Calculated properties

We ran PBE+D3(BJ) on the tin rhenium sulfide SnReS<sub>4</sub> [P-6m2] and found that its unit-cell edge length a is 3.414 Å, its c is 11.66 Å, its mass density is 6.111 g/cm3, its mean nearest-neighbour distance is 2.494 Å, its minimum first-shell distance around Sn is 2.566 Å and its longest center-to-vertex distance in the Sn coordination polyhedron is 2.566 Å.
We ran DFT (PBE) on ordered MgS<sub>0.25</sub>Te<sub>0.75</sub> [P-4m2] ((001) plane strained biaxially by +0.75%) and found that its unit-cell edge length a is 4.512 Å, its c is 12.29 Å, its mass density is 3.400 g/cm3, its mean nearest-neighbour distance is 2.702 Å, its minimum first-shell distance around S is 2.541 Å and its longest center-to-vertex distance in the S coordination polyhedron is 2.541 Å.
We ran DFT (r2SCAN) on Na4SnO3 [Cc] and found that its unit-cell edge length a is 5.785 Å, its unit cell dimension b is 16.59 Å, its c is 5.851 Å, its mass density is 3.258 g/cm3, its mean nearest-neighbour distance is 2.166 Å and its conventional unit-cell parameter β is 110.1 degrees.
When SrLaFe2O6 [P4/mmm] (+2% uniaxial strain along [001]) is calculated with DFT (PBEsol), the unit-cell edge length a is 3.782 Å, the c is 7.773 Å, the mass density is 6.484 g/cm3, the mean nearest-neighbour distance is 2.059 Å, the minimum first-shell distance around La is 2.659 Å and the longest center-to-vertex distance in the La coordination polyhedron is 2.675 Å.
We ran DFT (PBEsol) on Zn<sub>2</sub>SnGeO<sub>6</sub> [R3] ((0001) plane strained biaxially by +0.8%) and found that its unit-cell edge length a is 5.202 Å, its c is 13.49 Å, its mass density is 6.590 g/cm3, its mean nearest-neighbour distance is 1.951 Å, its minimum first-shell distance around Zn is 1.988 Å and its longest center-to-vertex distance in the Zn coordination polyhedron is 2.007 Å.
When MoSeTe [P63mc] (+1% biaxial strain in the (0001) plane) is calculated with rev-vdW-DF2, the unit-cell edge length a is 3.459 Å, the c is 13.47 Å, the mass density is 7.198 g/cm3, the mean nearest-neighbour distance is 2.619 Å, the minimum first-shell distance around Se is 2.561 Å and the longest center-to-vertex distance in the Se coordination polyhedron is 2.561 Å.
We ran PBE+D3(BJ) on Sn<sub>3</sub>S<sub>5</sub>Se [P3m1] and found that its unit-cell edge length a is 3.696 Å, its c is 17.51 Å, its mass density is 4.773 g/cm3, its mean nearest-neighbour distance is 2.602 Å, its minimum first-shell distance around Se is 2.687 Å and its longest center-to-vertex distance in the Se coordination polyhedron is 2.687 Å.
When SnSSe [P3m1] ((0001) plane strained biaxially by +1.6%) is calculated with PBE+D3(BJ), the unit-cell edge length a is 3.806 Å, the c is 23.40 Å, the mass density is 5.199 g/cm3, the mean nearest-neighbour distance is 2.662 Å, the minimum first-shell distance around Sn is 2.616 Å and the longest center-to-vertex distance in the Sn coordination polyhedron is 2.723 Å.
When W4CoNi [R-3m] is calculated with DFT (PBEsol), the unit-cell edge length a is 4.213 Å, the c is 18.11 Å, the mass density is 15.27 g/cm3, the mean nearest-neighbour distance is 2.392 Å, the minimum first-shell distance around W is 2.380 Å and the longest center-to-vertex distance in the W coordination polyhedron is 3.006 Å.
When xifengite (Fe<sub>5</sub>Si<sub>3</sub>) ((0001) plane strained biaxially by -3.6%) is calculated with DFT (PBEsol), the unit-cell edge length a is 6.379 Å, the c is 4.752 Å, the mass density is 7.209 g/cm3, the mean nearest-neighbour distance is 2.235 Å, the minimum first-shell distance around Si is 2.219 Å and the longest center-to-vertex distance in the Si coordination polyhedron is 2.698 Å. As measured, unstrained Fe5Si3 (Mn5Si3 type, P63/mcm) has a density of 6.46 g/cm³. As measured, unstrained Fe5Si3 (hexagonal Mn5Si3-type, P63/mcm) has a = 6.752, c = 4.741 Å (300 K, powder x-ray diffraction).
We ran DFT (r2SCAN) on FeTa2O6 [P42/mnm] (spins alternating (001) planes) and found that its unit-cell edge length a is 4.773 Å, its c is 9.153 Å, its mass density is 8.183 g/cm3 and its mean nearest-neighbour distance is 1.994 Å. As measured, FeTa2O6 (tapiolite, P42/mnm) has a density of 7.9 g/cm³. As measured, FeTa2O6 (trirutile, P42/mnm) has a = 4.749, c = 9.192 Å (neutron powder diffraction).
We ran DFT (PBEsol) on FePtNi6 [P4/mmm] and found that its unit-cell edge length a is 3.551 Å, its c is 7.062 Å, its mass density is 11.25 g/cm3, its mean nearest-neighbour distance is 2.465 Å, its minimum first-shell distance around Ni is 2.450 Å and its longest center-to-vertex distance in the Ni coordination polyhedron is 2.559 Å.
When a 2D slab of In<sub>2</sub>AlGaSe<sub>2</sub>Te<sub>2</sub> is calculated with DFT (PBEsol), the unit-cell edge length a is 3.999 Å, the unit cell dimension b is 6.944 Å, the mean nearest-neighbour distance is 2.573 Å and the height difference Δz between the highest and lowest atoms is 5.250 Å.
We ran DFT (r2SCAN) on AgCuAl3 [Cm] (+2.4% uniaxial strain along [100]) and found that its unit-cell edge length a is 9.016 Å, its unit cell dimension b is 2.861 Å, its c is 6.868 Å, its mass density is 5.505 g/cm3, its mean nearest-neighbour distance is 2.647 Å and its minimum first-shell distance around Cu is 2.619 Å.
When Sr<sub>3</sub>ZrTiRuO<sub>9</sub> [P3m1] (uniaxially strained by -1.6% along [0001]) is calculated with DFT (PBEsol), the unit-cell edge length a is 5.638 Å, the c is 6.780 Å, the mass density is 5.757 g/cm3, the mean nearest-neighbour distance is 2.113 Å, the minimum first-shell distance around Ru is 1.944 Å and the longest center-to-vertex distance in the Ru coordination polyhedron is 1.966 Å.
When the silver indium tin antimonide Ag<sub>5</sub>InSnSb [Pmm2] is calculated with DFT (PBEsol), the unit-cell edge length a is 4.845 Å, the c is 5.179 Å, the mass density is 9.587 g/cm3, the mean nearest-neighbour distance is 2.914 Å and the minimum first-shell distance around Sn is 2.927 Å.
We ran DFT (PBEsol) on B2 RuAl ((111) plane strained biaxially by +0.5%) and found that its unit-cell edge length a is 2.983 Å, its mass density is 8.009 g/cm3, its mean nearest-neighbour distance is 2.570 Å, its minimum first-shell distance around Ru is 2.570 Å, its longest center-to-vertex distance in the Ru coordination polyhedron is 2.588 Å and its out-of-plane strain normal to (111) is -0.315 %. As measured, unstrained RuAl (Pm-3m) has a = 2.992 Å (diffraction). As measured, unstrained RuAl (B2, Pm-3m) has a density of 7.95 g/cm³.
When the cobalt platinum silicide CoPt<sub>3</sub>Si<sub>4</sub> [Pm] ((001) plane strained biaxially by +1.5%) is calculated with DFT (r2SCAN), the unit-cell edge length a is 5.484 Å, the unit cell dimension b is 3.583 Å, the c is 5.850 Å, the mass density is 10.93 g/cm3, the mean nearest-neighbour distance is 2.358 Å and the minimum first-shell distance around Co is 2.318 Å.
When CrB-type CuZr ((100) plane strained biaxially by -1.5%) is calculated with DFT (r2SCAN), the unit-cell edge length a is 3.301 Å, the unit cell dimension b is 10.30 Å, the c is 4.052 Å, the mass density is 7.459 g/cm3, the mean nearest-neighbour distance is 2.620 Å and the minimum first-shell distance around Cu is 2.502 Å. When unstrained CuZr (amorphous, metallic glass) is measured, the density is 7.33 g/cm³.
We ran DFT (PBEsol) on Pb<sub>6</sub>S<sub>5</sub>Se [C2/m] ((100) plane strained biaxially by +3%) and found that its unit-cell edge length a is 13.05 Å, its unit cell dimension b is 6.114 Å, its c is 8.651 Å, its mass density is 7.559 g/cm3, its mean nearest-neighbour distance is 2.962 Å and its minimum first-shell distance around S is 2.941 Å.
We ran DFT (r2SCAN) on the lutetium niobium oxide LuNbO<sub>4</sub> [P-4m2] (at p = 5 GPa) and found that its unit-cell edge length a is 3.529 Å, its c is 5.269 Å, its mass density is 8.400 g/cm3, its mean nearest-neighbour distance is 2.067 Å, its minimum first-shell distance around O is 2.003 Å and its longest center-to-vertex distance in the O coordination polyhedron is 2.543 Å.
We ran DFT (PBE) on ordered Ga<sub>0.8</sub>Al<sub>0.2</sub>As [Cm] (uniaxially strained by -2% along [010]) and found that its unit-cell edge length a is 13.54 Å, its unit cell dimension b is 3.999 Å, its c is 10.01 Å, its mass density is 4.778 g/cm3, its mean nearest-neighbour distance is 2.479 Å and its minimum first-shell distance around Al is 2.469 Å.
When the potassium bismuth titanium oxide KBiTi<sub>2</sub>O<sub>6</sub> [Pmm2] (at p = 7.5 GPa) is calculated with DFT (PBEsol), the unit-cell edge length a is 3.821 Å, the unit cell dimension b is 7.704 Å, the c is 3.938 Å, the mass density is 6.299 g/cm3, the mean nearest-neighbour distance is 1.994 Å and the mean distance d<sub>avg</sub> of the 6 nearest atoms from the Ti site is 1.952 Å. Measurements on K0.5Bi0.5TiO3 (alloy, tetragonal, P4mm) at ambient pressure find a density of 5.77 g/cm³ (ceramic, 298 K, X-ray density, powder XRD Rietveld).
When the tin titanium tantalum oxide Sn<sub>2</sub>TiTaO<sub>6</sub> [Pmm2] ((001) plane strained biaxially by -1%) is calculated with DFT (r2SCAN), the unit-cell edge length a is 3.936 Å, the unit cell dimension b is 7.944 Å, the c is 4.179 Å, the mass density is 7.144 g/cm3, the mean nearest-neighbour distance is 1.984 Å and the minimum first-shell distance around Ta is 1.837 Å.